DFT results

formula, symmetry, case, functional, remark, result, observed
W4SeS7, Cm, "-3% biaxial strain in the (100) plane, other dimensions held", optB88-vdW, -, "calculated direct gap E_g,dir 1.341 eV", -
In6NP2As3, "P3m1, no. 156", -, PBEsol, -, ΔH_f -0.06 eV atom⁻¹, -
MgFePd, "Imma, no. 74", -, PET-OMat-S (machine-learned potential), -, compression modulus 102 GPa, -
LiTi8O13, "R-3, no. 148", at p = 4 GPa, PBEsol, -, N(E) within ~0.4 eV of E_F 0.288 states/eV per atom, -
InGa2ScN4, "P-42m, no. 111", [100] axis strained uniaxially by +1%, GFN1-xTB (tight binding), -, mean atomic volume 12.0 Å³/atom, -
dinickel germanide, "P63/mmc, no. 194", at p = 9 GPa, vdW-DF, -, mean atomic volume 12.1 Å³/atom, -
SrScB4C4, "P4/m, no. 83", [110] axis strained uniaxially by -1%, PBEsol, -, mean atomic volume 10.2 Å³/atom, -
hexagonal tungsten carbide, "P-6m2, no. 187", -, PBEsol, -, "single-crystal elastic constant C33 984.0 GPa; single-crystal elastic constant C44 320.0 GPa; polarization-averaged intraband plasma energy 3.279 eV; bare in-plane plasma frequency ω_p,ab 3.310 eV; unscreened plasma frequency along c 3.216 eV; ⟨ρλ⟩ (orientational average) 25.14 10⁻¹⁶ Ω m²", "C33 = 972 GPa (single crystal), C44 = 328 GPa (single crystal)"
Rb2PdTe2, "Immm, no. 71", "biaxial ε_∥ = +1.5%, (001) plane", PET-OMat-S (machine-learned potential), without LO-TO splitting, maximum zone-center phonon frequency (no LO-TO splitting) 182 1/cm, -
Sn, Fm-3m, -, LDA, doubtful, Fermi-surface average of v_F 14.87 10⁵ m/s, -
LuNi5, P6/mmm, +2% uniaxial strain along [1-100], MACE-MPA-0 (machine-learned potential), -, mean atomic volume 13.4 Å³/atom, unstrained LuNi5 (P6/mmm): volume = 13.39 Å³/atom (diffraction)
SrCd2As2, "P-3m1, no. 164", constrained to the CaCd2As2 lattice, PBE, -, mean NN distance 2.799 angstrom; average of the 6 shortest interatomic distances from the Sr site 3.122 angstrom, -
PtO, P42/mmc, -, r2SCAN, doubtful: two programs disagree under PBEsol, mean atomic volume 13.0 Å³/atom, volume = 12.34 Å³/atom (diffraction)
WC-type molybdenum mononitride, -, "biaxial ε_∥ = +3%, (0001) plane", LDA, -, mean atomic volume 10.1 Å³/atom, unstrained MoN (P63mc): volume = 10.01 Å³/atom (diffraction)
Mg2ScPO2, "I4/mmm, no. 139", at p = 16 GPa, r2SCAN, -, lattice constant a 3.730 angstrom; lattice parameter c 10.51 angstrom; mass per unit volume 3.556 g/cm3; mean NN distance 2.082 angstrom; smallest first-neighbour distance of oxygen 1.947 angstrom; longest O bond length in the first coordination shell 2.069 angstrom, -
NaVSeS, "P-6m2, no. 187", -, PET-OMAD-S+D3(BJ) (machine-learned potential), -, ΔH_f -1.09 eV atom⁻¹, -
CrSb2F12, "P-1, no. 2", -, HSE06, -, calculated band gap 2.10 eV, -
BaCu2O2, "I41/amd, no. 141", "(100) biaxial strain, ε_∥ = -4.5%, ε_⊥ = 0", PBE, -, direction-averaged hole mass m_h (harmonic mean) 0.708 m0; total energy per atom referenced to zero strain 50.74 meV per atom, -
Bi2WO6, Cmce, -, PBEsol, -, mass per unit volume 9.603 g/cm3; mean NN distance 2.052 angstrom; lattice constant a 5.369 angstrom; unit cell dimension b 16.66 angstrom; lattice parameter c 5.396 angstrom; average of the 6 shortest interatomic distances from the W site 1.916 angstrom, Bi2WO6 (Pca21): density = 9.5 g/cm³
Ni2RuCuAl2, "P-4m2, no. 115", -, TPSS, -, N(E) within ~0.2 eV of E_F 0.820 states/eV per atom, -
LaPbGe, P-6m2, -, LAK, doubtful: it includes the strain energy of another functional's geometry, ΔH_f -0.38 eV atom⁻¹, -
MgZn2O3, Imm2, -, LDA, doubtful, direction-averaged hole mass m_h (harmonic mean) 0.681 m0, -
Cr2Tl, "I4/mmm, no. 139", "biaxial ε_∥ = +1.5%, (001) plane", PBEsol, -, mean atomic volume 14.8 Å³/atom, -
SnSb2Te4, -, 2D slab, PBEsol, -, EA 4.28 eV, -